DFT results

formula  space group  case  functional  result  measured
PtK2As2  Cmcm, orthorhombic  -  r²SCAN+D3(BJ)-ATM  calculated minimum direct band gap 0.429 eV  -
AlGa4P4Sb (010) surface  Cm, monoclinic  3.9 Å film  r2SCAN  calculated minimum direct band gap 2.209 eV  -
AlIn4P2As3 (010) surface  Cm, monoclinic  6.3 Å film  r2SCAN  calculated minimum direct band gap 1.044 eV  -
AgCuIn2Se4  I-42m  (100) surface, 11.8 Å film  HSE06  calculated minimum direct band gap 1.020 eV  AgCuIn2Se4 (alloy, I-42d): band gap = 1.09 eV (film, 300 K, optical transmission)
ordered Mg0.5Zn0.5Se (100) surface  Pmn21, orthorhombic  4.1 Å film  LDA  calculated minimum direct band gap 2.673 eV  -
BiIrSe (001) surface  P213, cubic  12.6 Å film  HSE12s+SOC  calculated minimum direct band gap 0.702 eV  -
PdKCsH4 (100) surface  I-4m2, tetragonal  12.1 Å film  r2SCAN  calculated minimum direct band gap 3.014 eV  -
AlAgMg2S4 (100) surface  I-42m, tetragonal  14.2 Å film  HSE12s  calculated minimum direct band gap 2.663 eV  -
BiBaLi (11-20) surface  P63/mmc, hexagonal  12.4 Å film  sX-LDA  calculated minimum direct band gap 0.381 eV  -
BaSrMgAs2  Cmc21  -  HISS+SOC  calculated minimum direct band gap 1.951 eV; m_h* (harmonic average over directions) 0.439 mₑ  -
GaInB2As4 (010) surface  P1, triclinic  3.7 Å film  LDA  calculated minimum direct band gap 1.501 eV  -
Ta2BaO6 (11-20) surface  P-31m, trigonal  10.7 Å film  PBEsol  calculated minimum direct band gap 4.009 eV  bulk Ta2BaO6 (tetragonal, P4/mbm): band gap = 3.8 eV
HgCu2SiSSe3  Cm, monoclinic  -  MS-PBEl  calculated minimum direct band gap 0.310 eV  -
InAlS2  C2  -  PBEsol  calculated minimum direct band gap 1.648 eV  -
ordered In0.5Ga0.5S  Cm, monoclinic  atomically thin sheet, 3 layers  r²SCAN+rVV10  calculated minimum direct band gap 2.438 eV  -
ullmannite-type IrSbSe (001) surface  P213, cubic  12.4 Å film  HSE06  calculated minimum direct band gap 0.981 eV  -
PbLaO2Cl (010) surface  P21/m, monoclinic  8.2 Å film  SCAN  calculated minimum direct band gap 3.263 eV  -
TlCdSbBr6  P312  (11-20) surface, 14.3 Å film  HLE16  calculated minimum direct band gap 3.361 eV  -
ZnSe (001) surface  P42/mnm, tetragonal  12.0 Å film  HSEsol  calculated minimum direct band gap 2.823 eV  bulk ZnSe (F-43m): band gap = 2.8 eV (bulk)
IrSiTe (010) surface  P21/c, monoclinic  9.4 Å film  HSEsol  calculated minimum direct band gap 0.508 eV  -
TaCaNO2 (100) surface  I4/mcm, tetragonal  5.4 Å film  r²SCAN+D3(BJ)  calculated minimum direct band gap 2.810 eV  bulk TaCaNO2 (orthorhombic perovskite, Pnma): band gap = 2.47 eV (powder, UV-vis diffuse reflectance)
Mg3BN3 (0001) surface  P63/m, hexagonal  8.9 Å film  sX-LDA  calculated minimum direct band gap 2.774 eV  -
YLaO2Te  I4mm, tetragonal  -  TASK  calculated minimum direct band gap 3.489 eV  -
AgScTe2 (11-20) surface  R3m, rhombohedral  6.3 Å film  LDA  calculated minimum direct band gap 0.846 eV  -